{"compound": "MgZnCdSeTe2", "space_group": "C2, #5", "method": "DFT-HSE06", "computed energy gap [eV]": 2.0}
{"compound": "Ba2LaNbO6", "space_group": "C2/m, #12", "method": "DFT-r2SCAN", "a-axis length [Å]": 10.53, "cell length b [Å]": 6.092, "unit cell dimension c [Å]": 6.171, "density ρ [g/cc]": 6.180, "mean nearest-neighbor separation [Å]": 2.181, "cell angle beta (conventional cell) [°]": 125.1}
{"compound": "Mg2Sc2Zr", "space_group": "I4/mmm, #139", "method": "DFT-r2SCAN", "cell volume per atom [Å3/atom]": 23}
{"compound": "Mo2Ru3Ag3", "space_group": "Amm2, #38", "method": "r2SCAN+SOC", "formation energy per atom [eV per atom]": 0.4}
{"compound": "Ti2TaRe3", "space_group": "P3m1", "method": "DFT-PBEsol", "remark": "without LO-TO splitting", "highest optical phonon frequency at Γ [1/cm]": 327}
{"compound": "Sc2CuPd", "space_group": "Fm-3m", "method": "DFT-r2SCAN", "cell volume per atom [Å3/atom]": 17}
{"compound": "PtGaF6", "space_group": "C2/m, #12", "method": "r2SCAN+rVV10", "remark": "doubtful: two programs disagree under rVV10", "cell length b [Å]": 8.180}
{"compound": "ordered Ga0.6Al0.4Sb", "space_group": "Imm2, #44", "experiment": "Ga0.6Al0.4Sb (alloy, F-43m): band gap 1.16 eV (300 K, cast ingot, p-type 8.6e17 to 2.8e18 cm-3, optical)", "method": "DFT-HSE06", "computed lowest direct bandgap [eV]": 1.257}
{"compound": "Mg2AuGaSe4", "space_group": "I-42m", "method": "MS1", "electron band mass [m_e]": 0.13}
{"compound": "Mg2CdZnSe2S2", "space_group": "C2", "method": "r2SCAN-L", "cell volume per atom [Å3/atom]": 24}
{"compound": "TiGeSi2O8", "space_group": "Immm, #71", "method": "DFT-PBEsol", "low-frequency dielectric constant": 21}
{"compound": "LaYHgZn", "space_group": "F-43m, #216", "method": "AM05", "formation energy per atom [eV per atom]": -0.5}
{"compound": "COS", "space_group": "R3m", "experiment": "COS (R3m): highest zone-centre phonon 2004 cm⁻¹ (film, 65 K, infrared transmission at normal incidence)", "method": "HSE06+D3", "remark": "without LO-TO splitting", "highest optical phonon frequency at Γ [1/cm]": 2103}
{"compound": "TiIrCoIn", "space_group": "F-43m, #216", "system": "using the ScIrCoIn cell parameters", "method": "SevenNet-l3i5 (machine-learned potential)", "softest optical mode frequency at q = 0 (negative if unstable) [1/cm]": 50.28}
{"compound": "CdSnS3", "space_group": "R-3, #148", "method": "r2SCAN+D3(BJ)", "softest optical mode frequency at q = 0 (negative if unstable) [1/cm]": 46.95}
{"compound": "Ta4MoC4", "space_group": "I4/m, #87", "method": "DFT-PBEsol", "remark": "without LO-TO splitting", "highest optical phonon frequency at Γ [1/cm]": 743}
{"compound": "Cs2Ag2Si3C", "space_group": "Pmm2, #25", "method": "r2SCAN+D3(BJ)", "cell volume per atom [Å3/atom]": 43}
{"compound": "LuS2", "space_group": "C2/m", "method": "DFT-r2SCAN", "low-frequency dielectric constant": 11}
{"compound": "Mg3Cd2ZnSe6", "space_group": "P3m1, #156", "method": "DFT-HSE06", "computed lowest direct bandgap [eV]": 2.120}
{"compound": "BiTaS4", "space_group": "I41/a", "method": "MACE-MPA-0 (machine-learned potential)", "softest optical mode frequency at q = 0 (negative if unstable) [1/cm]": -44.69}
{"compound": "Mg3PbSe4", "space_group": "Pmmm, #47", "method": "PET-OMat-S (machine-learned potential)", "G_Hill [GPa]": 33.02, "Young's modulus (Voigt–Reuss–Hill average) [GPa]": 82.33, "Poisson's ratio (Voigt–Reuss–Hill average)": 0.247, "polycrystalline P-wave velocity [km s⁻¹]": 4.319, "transverse wave speed cT in a polycrystalline solid [km s⁻¹]": 2.504, "Debye temperature (elastic) [K]": 288.9}
{"compound": "ScZrW4", "space_group": "F-43m", "method": "DFT-r2SCAN", "density of states within about 0.2 eV of the Fermi energy [states/eV per atom]": 0.663}
{"compound": "CaCo3SnGe", "space_group": "P-6m2, #187", "method": "DFT-PBEsol", "density of states within about 0.2 eV of the Fermi energy [states/eV per atom]": 0.972, "G_Hill [GPa]": 70.19, "Young's modulus (Voigt–Reuss–Hill average) [GPa]": 177.4, "elastic constant C11 [GPa]": 183.0, "elastic constant C12 [GPa]": 62.05, "elastic constant C13 [GPa]": 101.4}
{"compound": "ZnRhF6", "space_group": "R-3, #148", "system": "ε_biax = +1.6% in the (0001) plane", "method": "r2SCAN+rVV10", "maximum local spin moment [μ_B]": 0.641}
{"compound": "ScIr2AgB2", "space_group": "Cmmm, #65", "method": "DFT-PBEsol", "formation energy per atom [eV per atom]": -0.3}
{"compound": "PdIn2", "space_group": "I4/mcm", "system": "+1.6% biaxial strain in the (100) plane, other dimensions held", "method": "DFT-r2SCAN", "remark": "doubtful", "density of states within about 0.2 eV of the Fermi energy [states/eV per atom]": 0.363}
{"compound": "ordered ZrTaSi0.5Ge0.5", "space_group": "Cmcm, #63", "method": "DFT-PBEsol", "remark": "doubtful: it relaxed to a cell whose proportions differ from the given one's by over 8%", "cell volume per atom [Å3/atom]": 18}
{"compound": "HgSnAs2", "space_group": "I-42d", "method": "PET-OMat-S (machine-learned potential)", "softest optical mode frequency at q = 0 (negative if unstable) [1/cm]": 11.58}
{"compound": "InAl6P6As", "space_group": "R3m", "method": "DFT-PBEsol", "softest optical mode frequency at q = 0 (negative if unstable) [1/cm]": 40.95}
{"compound": "TiNb3Mo2C3", "space_group": "P3m1, #156", "method": "MACE-MPA-0 (machine-learned potential)", "G_Hill [GPa]": 75.95, "Young's modulus (Voigt–Reuss–Hill average) [GPa]": 205.7, "elastic constant C11 [GPa]": 398.5, "elastic constant C12 [GPa]": 162.7, "elastic constant C13 [GPa]": 146.6, "elastic constant C33 [GPa]": 403.2}
{"compound": "Au2Ag3", "space_group": "I4/mmm", "system": "at 3 GPa", "method": "r2SCAN-L", "density of states within about 0.2 eV of the Fermi energy [states/eV per atom]": 0.258}
{"compound": "Cd3Al2Te6", "space_group": "R3, #146", "system": "using the Zn3Al2Te6 cell parameters", "method": "r2SCAN+D4", "relative permittivity εr (electronic contribution, averaged over directions)": 7.447, "zero-frequency electronic refractive index (directional average)": 2.729, "refractive index difference ne − no": 0.127}